[r2SCAN+U] Cu5(SeO3)4Cl2 (space group P21/c): calculated density = 4.32 g/cc, energy above the convex hull of competing phases = -2 meV/atom
[r2SCAN, from the optical spectrum] Zr21S8 (space group I4/m): ħω_p (Drude) = 2.15 eV
[r2SCAN] Y6In2O (space group Fm-3m) (remark: the magnetic order is undecided): magnetic moment per atom = 0.39 μ_B/atom
[HSE06] ZnLi2GeO4 (space group Pc): calculated smallest direct gap = 5.10 eV, calculated band gap with SOC = 5.09 eV, calculated density = 4.12 g/cc, energy above the convex hull of competing phases = -36 meV/atom
[r2SCAN] Rb2Sb4S7 (space group P21/c): electronic contribution to the dielectric constant from r2SCAN = 7.30
[r2SCAN] MgCd3S4 (space group P-43m): r2SCAN-BTE κ_l ∥ a at 300 K = 8.84 W/mK, phonon thermal conductivity along b at 300 K from r²SCAN Boltzmann transport calculations = 8.84 W/mK, r2SCAN BTE lattice thermal conductivity along c at 300 K = 8.84 W/mK, phonon mean-free-path at a normalised accumulated thermal conductivity of 0.5 at 300 K (Peierls–Boltzmann equation, r²SCAN) = 164.4 nm, average LTC at 300 K excluding isotope scattering, from r2SCAN Boltzmann transport calculations = 9.15 W/mK, four-phonon (4ph) share of scattering among the phonons responsible for heat transport at 300 K from the Peierls–Boltzmann equation in r2SCAN = 24.5 %
[r2SCAN] MgY2Se4 (space group Fd-3m), (100) facet (remark: may be polar): surface energy = 0.72 J/m^2
[the Boltzmann equation for a metal (on r2SCAN's electron-phonon coupling, with PBEsol's spin-orbit correction)] NiHf6Sb2 (space group P-62m): electron mean free path λ at 300 K (r2SCAN, with any SOC correction) = 4.2 nm, intrinsic (phonon-limited) resistivity ρ_e-ph at T = 300 K (r²SCAN plus SOC correction, if any) = 46.20 micro-ohm cm, 300 K resistivity of 8-nm-wide square nanowires from r2SCAN, corrected for spin-orbit interaction where applicable = 20.3 micro-ohm cm, τ_Drude (300 K, r2SCAN, SOC-corrected where applicable) = 9.9 fs, resistivity anisotropy ρ_max/ρ_min = 13.29, minimum eigenvalue of the electron-phonon resistivity tensor ρ_e-ph at 300 K = 17.72 micro-ohm cm
[Boltzmann equation in r2SCAN+rVV10] GaMgAgTe3 (space group C2221), temperature: 300: average lattice thermal conductivity at 300 K from the Boltzmann transport equation with r2SCAN = 1.77 W/mK, lowest directional κ_L at 300 K (r2SCAN+vdW) = 1.40 W/mK, lattice thermal conductivity anisotropy ratio κ_max/κ_min at 300 K (BTE, r2SCAN) = 1.43, mean phonon Γ/ω at 300 K (r2SCAN BTE) = 2.42 %, Wigner coherence term as a fraction of the total lattice thermal conductivity at 300 K (r2SCAN, Boltzmann transport) = 5.30 %
[r2SCAN+rVV10] MoLa6O12 (space group R-3): ΔH_f = -3.50 eV per atom
[r2SCAN] CrB-type TaB: volume per atom = 11.2 Å^3/atom [lab value: volume 11.21 Å³/atom (diffraction)]
[a fit to the RPA's screening (on r2SCAN's bands)] AgCd2AlTe4 (space group I-42m): inverse screening length = 1.14 Å⁻¹
[r2SCAN0] MoScO4 (space group P2/c): largest local moment = 0.48 μ_B, saturation magnetisation μ_0M_s = 0.00 T, min(E_non-FM) − E_FM = -11 meV per magnetic atom
[r2SCAN+rVV10] SnNi4As3 (space group Imm2): ΔH_f = -0.30 eV per atom
[r2SCAN] AlCoFe2 (space group Immm): incompressibility = 158 GPa
[r2SCAN] Hf2PdH2 (space group I4/mmm): ΔH_f = -0.55 eV per atom